First-principles data

Calculations on Mn3Co2Ni7 (P2/m) with MACE-MPA-0 (machine-learned potential) yield a lowest optical phonon at the zone centre (negative if imaginary) of 108.6 cm⁻¹.

With PET-OMat-S (machine-learned potential), we obtain for NbSi4C5 (#160) a lowest optical phonon at the zone centre (negative if imaginary) of 79.46 cm⁻¹.

Calculations on HfMoN2 (#164) with PET-MAD-S 1.6 (machine-learned potential) yield a lowest optical phonon at the zone centre (negative if imaginary) of 140.8 cm⁻¹.

With DFT (PBE), we obtain for RuCoPtNi (#47) a lowest optical phonon at the zone centre (negative if imaginary) of 122.6 cm⁻¹.

With MACE-MPA-0 (machine-learned potential), we obtain for HfGe3O8 (#71) a lowest optical phonon at the zone centre (negative if imaginary) of 83.16 cm⁻¹.

With PET-MAD-S 1.6+D3(BJ) (machine-learned potential), we obtain for AuBiF4 (#65) a lowest optical phonon at the zone centre (negative if imaginary) of -189.4 cm⁻¹.

Calculations on SnSi7 (#146) (using the GeSi7 cell parameters) with GFN1-xTB (tight binding) yield a lowest optical phonon at the zone centre (negative if imaginary) of 72.88 cm⁻¹.

Calculations on Ge3Si5 (Amm2) (+1% biaxial strain in the (100) plane) with GFN1-xTB (tight binding) yield a lowest optical phonon at the zone centre (negative if imaginary) of 68.04 cm⁻¹.

Calculations on HgGa2S4 (mercury gallium sulfide) (#111) with DFT (PBE) yield a lowest optical phonon at the zone centre (negative if imaginary) of 46.62 cm⁻¹.

With PET-OMat-S (machine-learned potential), we obtain for Cs2Ni3ZrF12 (#166) a lowest optical phonon at the zone centre (negative if imaginary) of 33.65 cm⁻¹.

With rVV10, we obtain for AlB2N2P (#8) a lowest optical phonon at the zone centre (negative if imaginary) of -65.31 cm⁻¹.

With PET-OMAD-S (machine-learned potential), we obtain for BaFCl (#216) a lowest optical phonon at the zone centre (negative if imaginary) of 72.39 cm⁻¹.

Calculations on WTaCuAl5 (#123) with EAM (force field) yield a lowest optical phonon at the zone centre (negative if imaginary) of 69.14 cm⁻¹.

With CHGNet 0.3.0 (machine-learned potential), we obtain for Ba2FeTaO6 (barium iron tantalate) (#123) (remark: not the ground state) a lowest optical phonon at the zone centre (negative if imaginary) of -27.91 cm⁻¹.

With DFT (r2SCAN), we obtain for a free-standing 2D crystal of BN (boron nitride) (both in-plane lattice constants changed by +3%) a lowest optical phonon at the zone centre (negative if imaginary) of 832.1 cm⁻¹.

With DFT (PBE), we obtain for Hg2SSe (#156) (-2.25% biaxial strain parallel to (0001), zero out-of-plane strain) a lowest optical phonon at the zone centre (negative if imaginary) of 18.75 cm⁻¹.

Calculations on SnO2 (P3221) with DFT (PBE) yield a lowest optical phonon at the zone centre (negative if imaginary) of 94.13 cm⁻¹, a mean electronic relative permittivity of 3.652 and a long-wavelength refractive index (mean over directions) of 1.911. In the lab, SnO2 (P42/mnm) shows an electronic permittivity of 4.05 (average over crystal directions). In the lab, SnO2 (tetragonal, P42/mnm) shows a refractive index of 1.997 (293 K).

With DFT (r2SCAN), we obtain for ZrSiC2 (#156) a lowest optical phonon at the zone centre (negative if imaginary) of -27.35 cm⁻¹, a mean electronic relative permittivity of 12.76 and a long-wavelength refractive index (mean over directions) of 3.572.

Calculations on α-gallia with DFT (PBEsol) yield a lowest optical phonon at the zone centre (negative if imaginary) of 150.7 cm⁻¹, a mean electronic relative permittivity of 4.372, a long-wavelength refractive index (mean over directions) of 2.091 and a birefringence (extraordinary less ordinary index) of -0.030. As measured, it has an electronic permittivity of 3.69 (α, corundum). As measured, Ga2O3 (R-3c) has a refractive index of 2.01 (film, 269 nm, at 633 nm, spectroscopic ellipsometry).

With SevenNet-l3i5 (machine-learned potential), we obtain for MgZnSe2 (#160) a lowest optical phonon at the zone centre (negative if imaginary) of 47.95 cm⁻¹.

Calculations on RbAsF6 (rubidium hexafluoroarsenate(V)) (#148) with r2SCAN+D4 yield a lowest optical phonon at the zone centre (negative if imaginary) of 74.27 cm⁻¹, a mean electronic relative permittivity of 1.990, a long-wavelength refractive index (mean over directions) of 1.411 and a birefringence (extraordinary less ordinary index) of 0.011.

Calculations on RuPt (#123) (-1.6% isotropic strain within the (001) plane) with PET-OMAD-S (machine-learned potential) yield a lowest optical phonon at the zone centre (negative if imaginary) of 164.7 cm⁻¹.

Calculations on a free-standing 2D crystal of InSbSTe2 (using the BiSbSTe2 cell parameters) with DFT (PBE) yield a lowest optical phonon at the zone centre (negative if imaginary) of -35.06 cm⁻¹.

With PET-MAD-S 1.6 (machine-learned potential), we obtain for NbSi3C2Ge2 (P3m1) a lowest optical phonon at the zone centre (negative if imaginary) of 58.61 cm⁻¹.

With PBE+D4, we obtain for NaInO2 (sodium indate) (#166) (using the AgInO2 cell parameters) (remark: doubtful) a lowest optical phonon at the zone centre (negative if imaginary) of 155.8 cm⁻¹.

With Tersoff (force field), we obtain for Ge3Si (#156) ([1-100]–[0001] shear strain: +5.4%) a lowest optical phonon at the zone centre (negative if imaginary) of 114.9 cm⁻¹.

Calculations on Ga3AlAs4 (#25) (+1% isotropic strain within the (100) plane) with DFT (PBEsol) yield a lowest optical phonon at the zone centre (negative if imaginary) of 71.47 cm⁻¹.

Calculations on nickeline (nickel monoarsenide) (-3% biaxial strain parallel to (0001), zero out-of-plane strain) with DFT (PBEsol) yield a lowest optical phonon at the zone centre (negative if imaginary) of 153.7 cm⁻¹.

Calculations on InAlSb2 (#115) (under 8 GPa pressure) with DFT (r2SCAN) yield a lowest optical phonon at the zone centre (negative if imaginary) of 31.26 cm⁻¹.

With DFT (LDA), we obtain for Zn2SeTe (#156) a lowest optical phonon at the zone centre (negative if imaginary) of 45.23 cm⁻¹.

Calculations on PbGe (#186) with MACE-MPA-0 (machine-learned potential) yield a lowest optical phonon at the zone centre (negative if imaginary) of 28.68 cm⁻¹.

Calculations on Pd2Pt6GeSi7 (Pm) with PET-OMat-S (machine-learned potential) yield a lowest optical phonon at the zone centre (negative if imaginary) of 10.62 cm⁻¹.